Simulation summary

HfTi2SSe5 in P3m1, #156 by rev-vdW-DF2 → E_f -1.25 eV atom⁻¹
YPdAl5 in P4/mmm, #123, [100] axis strained by +1%, remaining dimensions unchanged by r2SCAN meta-GGA → mean nearest-neighbour (NN) spacing 2.682 Å, shortest Y–X distance (X in the first shell) 2.979 Å, longest Y bond length in the first coordination shell 3.059 Å
BaCaScTiO6 in F-43m, #216 by DFT (PBEsol) (remark: without LO-TO splitting) → highest-frequency Γ mode without LO–TO splitting 776 cm^-1
HfRh6Ga in P4/mmm, #123 by SCAN → electronic density of states near the Fermi level (within about 0.2 eV) 0.754 states/eV per atom
V2MoNi in P4/mmm, #123, under 1.5 GPa by DFT (PBEsol) → electronic density of states near the Fermi level (within about 0.2 eV) 1.258 states/eV per atom
Cu in Fm-3m, #225 by vdW-DF-cx → elastic tensor component C44 104.6 GPa, Poisson's ratio from the Hill-averaged bulk and shear moduli 0.330, longitudinal sound velocity vl (polycrystalline) 5.334 km s⁻¹, polycrystalline transverse sound velocity 2.685 km s⁻¹, Debye characteristic temperature from elastic data 397.4 K; vs experiment: C44 75.3 GPa, Poisson's ratio 0.35 (298 K), longitudinal speed of sound 4.7 km/s (polycrystal, 293 K), transverse speed of sound 2270 m/s (298 K, rolled), Debye temperature 340 K (approximate)
AlO in Imm2, #44, under biaxial strain of -1% in the (010) plane by LAK → directionally averaged hole effective mass (harmonic mean) 1.385 mₑ, strain energy per atom 2.654 meV per atom, mean in-plane stress (negative in compression) -2.665 GPa
ScInGa2N4 in P4/mmm, #123 by WC → electronic density of states near the Fermi level (within about 0.2 eV) 0.092 states/eV per atom
rutile (TiO2) by PET-OMat-S (machine-learned potential) → highest Γ-point phonon frequency of the simulation cell 771.0 cm^-1
BeCd2Se2Te in P3m1, #156 by PBEsol+SOC → directionally averaged hole effective mass (harmonic mean) 0.190 mₑ
CsFe2Sb2 in I4/mmm, #139 by r2SCAN meta-GGA (remark: doubtful) → elastic tensor component C11 31.88 GPa, elastic tensor component C12 44.93 GPa, elastic tensor component C13 27.39 GPa, elastic tensor component C33 76.78 GPa, elastic tensor component C44 30.55 GPa
MnCuCoAl in F-43m, #216 by r2SCAN meta-GGA → Debye characteristic temperature from elastic data 466.7 K
In5AlN3Sb3 in P3m1, #156 by DFT-LDA → electronic density of states near the Fermi level (within about 0.4 eV) 0.319 states/eV per atom
PbSrPBr in R3m, #160 by DFT (PBEsol) → E_f -1.15 eV atom⁻¹
D03 Fe3Si, -1.5% strain applied along the [111] axis by DFT (PBEsol) → volume per atom 10.5 Å³/atom; vs experiment: unstrained Fe3Si (Fm-3m): volume 11.24 Å³/atom (diffraction)
Ca3V2O8 in C2/m, #12 by DFT (PBEsol) → directionally averaged hole effective mass (harmonic mean) 2.196 mₑ